Computed values

When BaLaNO (space group #160) (-0.8% biaxial strain in the (0001) plane) is calculated with HSE, the cell length a is 3.761 Å, the lattice constant c is 19.11 Å, the ρ_calc is 6.516 g/cm^3, the mean nearest-neighbor separation is 2.593 Å, the minimum first-shell distance around La is 2.480 Å and the longest La bond length in the first coordination shell is 2.687 Å.
When Ba2SH2 (space group I4/mmm) is calculated with r²SCAN, the median of the optical transition energies is 6.398 eV.
When Cd₆S₂SeTe₃ (space group #8) (-2% biaxial strain in the (001) plane) is calculated with AM05, the atomic volume is 30.1 Å³ per atom.
We ran GGA-PBEsol on BaAgN (space group #15) (-1.2% uniaxial strain along [010]) and found that its atomic volume is 21.9 Å³ per atom.
We ran HSE06+D3(BJ) on PtN₂O₂ (space group #166) (+2.4% uniaxial strain along [1-100]) and found that its optical absorption threshold at 10 per micron is 3.771 eV, its optical reflectance for 589 nm light is 14.94 %, its refractive index at 589 nm is 2.260, its k at 589 nm is 0.000, its refractive index at 193 nm is 1.659 and its k at 193 nm is 1.425.
When Y7In2Se3 (space group C2/m) (+3% biaxial strain in the (001) plane) is calculated with r²SCAN, the atomic volume is 28.1 Å³ per atom.
When Sn₂MgO₃ (space group #31) is calculated with rev-vdW-DF2, the atomic volume is 19.1 Å³ per atom.
We ran HSEsol on Cr₃Co (space group #223) (-1.6% uniaxial strain along [001]) and found that its N(E) within ~0.2 eV of EF is 0.386 states/eV per atom, its spin polarization P close to the Fermi level is 41.27 % and its largest local magnetic moment (spin contribution) is 1.885 μB.
We ran EV93 on BaCaAl4Se4Te4 (space group C222) and found that its CBM effective mass is 0.47 m0.
We ran LDA on Ba₂MgS₂Br₂ (space group #139) (+3.6% biaxial strain in the (001) plane) and found that its atomic volume is 28.8 Å³ per atom.
When Ni₃Zn (space group #139) is calculated with r²SCAN, the magnetic moment per atom is 0.38 μB per atom.
When AgSn2Se3 (space group Immm) (+2% biaxial strain in the (001) plane) is calculated with r²SCAN, the longest Sn bond length in the first coordination shell is 2.936 Å and the strain perpendicular to the (001) plane is -2.013 %.
When Cu₂GaAlO₄ (space group #164) (-0.8% biaxial strain in the (0001) plane) is calculated with optB88-vdW, the CBM effective mass is 0.53 m0.
We ran r²SCAN on Hf₆CN₂ (space group #162) (-1.5% biaxial strain in the (10-10) plane, other dimensions held) and found that its N(E) within ~0.2 eV of EF is 0.776 states/eV per atom, its energy relative to the unstrained structure is 10.15 meV per atom and its avg. in-plane stress (+ = tension) is -7.053 GPa.
When chalcopyrite AgAlS₂ (+2% biaxial strain in the (100) plane) is calculated with r²SCAN, the theoretical electronic band gap is 2.43 eV. Experimentally, unstrained AgAlS2 (I-42d) has a band gap of 3.13 eV (single crystal, room-temperature gap).
We ran WC on CrCoF₆ (space group #148) (remark: doubtful: it includes the strain energy of another functional's geometry) and found that its E_form is -2.19 eV/atom.
When cubic double perovskite Sr₂AlNbO₆ (+3.6% uniaxial strain along [111]) is calculated with GGA-PBEsol, the energy relative to the unstrained structure is 13.15 meV per atom and the uniaxial tensile stress (negative in compression) is 9.883 GPa.
When MnTiF₆ (space group #225) (-1.5% biaxial strain in the (111) plane) is calculated with WC, the magnetic moment per atom is 0.62 μB per atom.
When InAlPSb (space group #11) is calculated with r²SCAN, the E_form is -0.15 eV/atom.
We ran rVV10 on C₆H₉N₅Pd (space group #2) (at 4 GPa) (remark: doubtful) and found that its CBM effective mass is 3.99 m0.
We ran r²SCAN on NaSnSb (space group #186) (remark: doubtful: the gap is so narrow that the bands may be crossed or inverted) and found that its theoretical electronic band gap is 0.09 eV.
We ran r²SCAN on HfBi₂ (space group #62) and found that its N(E) within ~0.4 eV of EF is 0.286 states/eV per atom.
When NbWSe₅ (space group #11) (+1.6% biaxial strain in the (100) plane) is calculated with LDA, the N(E) within ~0.4 eV of EF is 0.218 states/eV per atom.
When RuWPtAl (space group #216) is calculated with GGA-PBEsol, the N(E) within ~0.2 eV of EF is 1.143 states/eV per atom and the Fermi-surface average of vF is 2.134 10⁵ m/s.
We ran LDA on MgCdS2 (space group P3m1) (-1% biaxial strain in the (10-10) plane) and found that its CBM effective mass is 0.19 m0.
When AgHF2 (space group P63/mmc) (+2.4% biaxial strain in the (0001) plane) is calculated with HSE, the theoretical electronic band gap is 3.73 eV.
We ran EAM (force field) on W₂CoAl₃ (space group #166) (remark: doubtful: it relaxed to a cell whose proportions differ from the given one's by over 8%) and found that its lowest zone-center optical phonon frequency (negative if imaginary) is 70.37 1/cm.
When Hf₅Bi₄ (space group #87) is calculated with HSE, the E_form is -0.23 eV/atom.
When Ti₂WGe₂ (space group #127) is calculated with rev-vdW-DF2, the E_form is -0.42 eV/atom.
When Sn₄Pb₄SeSTe₆ (space group #2) is calculated with r²SCAN (remark: doubtful), the CBM effective mass is 0.13 m0.
We ran SevenNet-l3i5+D3(BJ) (machine-learned potential) on calcium titanate-type MgAl₂O₄ and found that its atomic volume is 8.6 Å³ per atom. In the lab, MgAl2O4 (Fd-3m) shows a volume of 9.42 Å³/atom (diffraction).
When SbAgSe₂ (space group #166) is calculated with HSE, the theoretical min. direct gap is 0.989 eV.